crystal, space group, case, experiment, functional, remark, result
orthorhombic MgGe2O5, No. 63, -, -, DFT-PBEsol, without LO-TO splitting, top optical phonon 838 cm⁻¹
rhombohedral LaH2I, No. 166, -, -, r²SCAN+D3(BJ), -, energy of formation -1.22 eV per atom
tetragonal TlInTe2, I4/mcm, at 6 GPa, -, DFT-r2SCAN, -, change in volume -15.54 %
hexagonal tantalum diselenide, No. 187, under biaxial strain of -2% in the (0001) plane, -, DFT (LDA), -, density of states within about 0.4 eV of the Fermi level 0.665 states/eV per atom
orthorhombic Pb2SO, No. 26, -, -, TASK, -, hole mass (harmonic mean over directions) 0.537 m_e
tetragonal ordered YOBr0.5I0.5, No. 99, -, -, vdW-DF-cx, -, volume 21.4 Å³ per atom
rhombohedral InKCl3, No. 146, under biaxial strain of -1% in the (0001) plane, -, HSEsol, -, calculated smallest direct gap 3.297 eV
tetragonal TiTaSi, No. 139, -, -, optB88-vdW, -, volume 15.7 Å³ per atom
orthorhombic BiYO2Se, No. 63, -, -, DFT (LDA), -, mean electron mass 0.53 electron masses
rhombohedral Fe3Ti2P2, No. 160, lattice parameters set to Ti2Ru3P2 values, -, DFT-PBEsol, without LO-TO splitting, top optical phonon 295 cm⁻¹
27R-silicon carbide, -, +1.5% uniaxial strain parallel to [1-100], "unstrained SiC (3C, F-43m): smallest direct gap 6.0 eV (298 K)", DFT-HSE06, -, "calculated smallest direct gap 4.153 eV; energy relative to the unstrained cell 3.549 meV/atom; uniaxial stress, positive in tension 7.348 GPa"
LaCoSn5, P4/mmm, -, -, DFT-PBEsol, -, density of states within about 0.2 eV of the Fermi level 0.588 states/eV per atom; shear modulus (Hill average) 31.01 GPa; Young's modulus (Hill average) 81.79 GPa; elastic constant C11 112.1 GPa; elastic constant C12 62.77 GPa; elastic constant C13 49.75 GPa
cubic MgSc2Ba, No. 225, -, -, DFT-PBEsol, -, calculated band gap 0.00 eV
orthorhombic Zn4In3MgCa2, No. 21, -, -, DFT-r2SCAN, -, mean distance from In to its 8 nearest neighbours 2.937 Å
Co3Ni, Pm-3m, at 1.5 GPa, -, DFT-HSE06, without LO-TO splitting, top optical phonon 295 cm⁻¹
trigonal Sc2CF2, No. 164, -, -, HISS+SOC, -, mean electron mass 0.65 electron masses
rhombohedral AlB4N4P, No. 160, -, -, HISS, -, calculated smallest direct gap 3.053 eV
orthorhombic Ga3InNAs3, No. 38, -, -, DFT-PBEsol, -, density of states within about 0.2 eV of the Fermi level 0.228 states/eV per atom
rhombohedral potassium azide, No. 166, -, KN3 (I4/mcm): volume 16.62 Å³/atom (diffraction), PET-MAD-S 1.6 (machine-learned potential), -, volume 20.6 Å³ per atom
orthorhombic ordered In0.75Al0.25Sb0.75As0.25, No. 25, -, -, rev-vdW-DF2, doubtful: it includes the strain energy of another functional's geometry, energy of mixing from In3AlAs4 and In3AlSb4 in the Pmm2 structure 12.80 meV/atom
cubic CdCa2Si, No. 225, -, -, TM, -, density of states within about 0.2 eV of the Fermi level 0.322 states/eV per atom; mean Fermi velocity 4.636 10⁵ m/s
monoclinic tetrafluoroethylene, No. 14, external pressure of 2 GPa, -, DSH, -, calculated smallest direct gap 9.901 eV
rhombohedral FeRbF6, No. 166, -, -, DFT-HSE06, -, largest spin moment on one atom 2.620 μB
cubic boron arsenide, -, -, -, DFT-PBEsol, -, static permittivity 10.0